DFT results

With SevenNet-0 (machine-learned potential), we obtain for La2NiAgGe4 (space group Amm2) a Voigt–Reuss–Hill shear modulus of 21.94 GPa, an isotropic Young's modulus in the Voigt–Reuss–Hill (VRH) scheme of 60.78 GPa, a polycrystalline Poisson's ratio ν (Hill average) of 0.385, a longitudinal wave velocity of the polycrystalline aggregate of 4.033 km/s, a transverse sound velocity vt of the polycrystalline aggregate of 1.743 km/s and a Debye characteristic temperature from elastic data of 212.1 K.
Calculations on In4NAsSb2 (space group P3m1) with PET-OMat-S (machine-learned potential) yield a Voigt–Reuss–Hill shear modulus of 9.01 GPa, an isotropic Young's modulus in the Voigt–Reuss–Hill (VRH) scheme of 25.24 GPa, an elastic tensor component C11 of 48.15 GPa, an elastic tensor component C12 of 40.62 GPa, an elastic tensor component C13 of 31.33 GPa and an elastic tensor component C33 of 82.61 GPa.
Calculations on CrFe2Cu (space group I4/mmm) with PBEsol+SOC (remark: doubtful) yield a mean density of states in a window of roughly ±0.2 eV centred on EF of 0.750 states/eV per atom, a largest on-site spin moment of 1.869 μ_B and a magnitude of the largest atomic orbital magnetic moment of 0.049 μ_B.
With DFT (PBEsol), we obtain for mu-Ta7Ni6 a bulk modulus of 235 GPa.
Calculations on Sr3PbHf2O9 (space group P-3m1) with hybrid DFT (HSE06) yield an optical absorption threshold at 10 per micron of 5.330 eV, a reflectivity R(λ = 589 nm) of 10.87 %, an index of refraction at 589 nm of 1.984, an Im(ñ) at 589 nm of 0.000, an index of refraction at 193 nm of 2.185 and an Im(ñ) at 193 nm of 0.209.
Calculations on MgV3N (space group Pm-3m) with PET-OMat-S (machine-learned potential) yield a lowest q = 0 optical phonon frequency ν_opt (minus sign if imaginary) of 121.2 cm^-1.
With RS-DDH, we obtain for C10HgMn2O10 (space group P-1) a calculated smallest direct gap of 5.039 eV.
Calculations on B5N3As2 (space group Cm) (+2% biaxial strain in the (001) plane, other dimensions held) with GFN1-xTB (tight binding) yield an elastic strain energy of 12.24 meV atom⁻¹ and an average of the two in-plane principal stresses (tension taken as positive) of 10.74 GPa.
With hybrid DFT (HSE06), we obtain for La3Ru2Ga3 (space group C2/m) a mean density of states in a window of roughly ±0.2 eV centred on EF of 0.431 states/eV per atom.
Calculations on Ba2AuIn7 (space group P-4m2) with DFT (PBEsol) yield a formation energy per atom of -0.43 eV per atom.
Calculations on Bi3O4Br (space group P4/mmm) with vdW-DF3-opt2 yield a calculated band gap of 0.84 eV.
With OFR2, we obtain for HfTiTa2Se2Te6 (space group P1) a mean density of states in a window of roughly ±0.4 eV centred on EF of 0.543 states/eV per atom.
Calculations on CdBe2S3 (space group Cc) (on the lattice of MgBe2S3) with DFT (PBEsol) yield an effective mass of electrons of 0.42 m₀.
With hybrid DFT (HSE06), we obtain for YNiAu4 (space group F-43m) (remark: without LO-TO splitting) a highest phonon wavenumber at q = 0 (without LO–TO splitting) of 242 cm^-1.
Calculations on ZnAl2O4 spinel (+1.5% shear strain between [001] and [110]) with G0W0+BSE yield a n at 589 nm including e–h interaction of 1.781. Measurements on unstrained ZnAl2O4 (spinel, Fd-3m) find a refractive index of 1.805 (at 589 nm).
Calculations on SbGaCl6 (space group R-3) with DFT (PBEsol) (remark: doubtful) yield a harmonic mean of the directional hole effective masses of 1.543 m₀.
Calculations on hexagonal GaTe (at 6 GPa) with DFT-LDA yield a calculated band gap of 0.00 eV. As measured, GaTe (P63/mmc) has a smallest direct gap of 1.45 eV (film, optical transmission).
With DFT (PBEsol), we obtain for Fe2Cr3O12 (space group P21/c) (on the lattice of Fe2Se3O12) (remark: doubtful: the gap is so narrow that the bands may be crossed or inverted) a calculated band gap of 0.11 eV.
Calculations on WSn2S4Se2 (space group P1) (P1 order) with hybrid DFT (HSE06) (remark: doubtful: it includes the strain energy of another functional's geometry) yield an energy difference ΔE with respect to the C2/m ordered configuration of -96.74 meV atom⁻¹.
With DFT-LDA, we obtain for AlAuB4 (space group P6/mmm) (at 6 GPa) a calculated band gap of 0.00 eV.
Calculations on Mn2Fe2Pd3 (space group Imm2) with hybrid DFT (HSE06) yield a mean density of states in a window of roughly ±0.2 eV centred on EF of 0.297 states/eV per atom, a degree of spin polarisation around EF of -30.99 % and a largest on-site spin moment of 3.875 μ_B.
Calculations on LiZrCoSi (space group F-43m) (on the lattice of LiZrIrSi) with DFT (PBEsol) yield a bulk modulus of 89 GPa.
Calculations on PtCu5 (space group P2/m) with MACE-MPA-0 (machine-learned potential) (remark: without LO-TO splitting) yield a highest phonon wavenumber at q = 0 (without LO–TO splitting) of 237 cm^-1.
Calculations on Au5Ge (space group C2/m) with DFT (r2SCAN) (remark: doubtful: it includes the strain energy of another functional's geometry) yield a formation energy per atom of 0.09 eV per atom.
With GAM, we obtain for B2 PdIn (+3.6% biaxial strain in the (110) plane) a mean density of states in a window of roughly ±0.2 eV centred on EF of 0.366 states/eV per atom, an elastic strain energy of 26.82 meV atom⁻¹ and an average of the two in-plane principal stresses (tension taken as positive) of 6.081 GPa.
With DFT-LDA, we obtain for face-centered cubic Ar (at 3 GPa) (remark: doubtful) a harmonic mean of the directional hole effective masses of 1.582 m₀.
Calculations on WRu5Al4 (space group P4/mmm) (at 5 GPa) with PET-OMat-S (machine-learned potential) yield a mean atomic volume of 13.6 Å^3/atom.
Calculations on CdSbAs (space group P3m1) with hybrid DFT (HSE06) yield a mean atomic volume of 24.9 Å^3/atom.
Calculations on Sn4Zn2S3Se3 (space group C2/m) (at 4.5 GPa) with DFT (r2SCAN) yield a mean density of states in a window of roughly ±0.4 eV centred on EF of 0.126 states/eV per atom.
Calculations on KVCl6 (space group F-43m) with hybrid DFT (HSE06) (remark: doubtful) yield a harmonic mean of the directional hole effective masses of 1.866 m₀.
With mBEEF, we obtain for Rb2VBr5 (space group I4mm) a magnetization M of 0.25 μ_B/atom.
With DFT (r2SCAN), we obtain for BeZnSi2As4 (space group I-42m) a formation energy per atom of -0.26 eV per atom.